Calculated properties

compound; space group; system; observed; functional; calculated energy band gap [eV]
Ru2GeSi; P21; (001) surface, 14.3 Å film; bulk RuSi0.5Ge0.5 (alloy, P213): band gap 0.2 eV (electrical transport); LDA; 0.00
PdTeSe; P2₁3, #198; -; -; PBEsol; 0.00
ordered Hf₀.₅Ti₀.₅O₂ (100) surface; Pmn2₁, #31; 7.8 Å film; Hf0.5Ti0.5O2 (orthorhombic, Pbcn): optical gap 3.42 eV (film, annealed, indirect allowed transition, XPS Hf:Ti 0.38:0.62, optical absorption); PBEsol; 3.91
Mo2C; Pbcn; (010) surface, 12.1 Å film; bulk Mo2C (alpha-Mo2C, orthorhombic, Pbcn): band gap 0 eV (a metal, no gap); PBE; 0.00
PbSnS₂ (010) surface; Amm2, #38; 4.1 Å film; bulk PbSnS2 (Pnma): optical gap 1.05 eV; PBEsol; 1.30
face-centered cubic actinium; -; -; -; PBEsol+SOC; 0.00
LiC6; P6/mmm; (10-10) surface, 11.2 Å film; bulk LiC6 (P6/mmm): band gap 0 eV (a metal, no gap); MS2; 0.00
defect stannite zinc indium selenide (101) surface; -; 5.2 Å film; ZnIn2Se4 (I-42m): band gap 1.82 eV (film, 293 K, optical absorption); HSE06@PBE; 2.16
LiInO2; R-3m; -; LiInO2 (tetragonal, I41/amd): band gap 4.0 eV (powder, UV-vis diffuse reflectance); PBE0@PBE; 4.60
La2CdSi; Amm2; -; -; LDA; 0.00
ordered In₀.₁₂₅Ga₀.₅Al₀.₃₇₅Sb₀.₅As₀.₅; Pm, #6; -; -; r2SCAN+D3(BJ); 0.42
ferroelectric lithium metatantalate; -; -; band gap 4.7 eV; HSE06@PBE; 5.65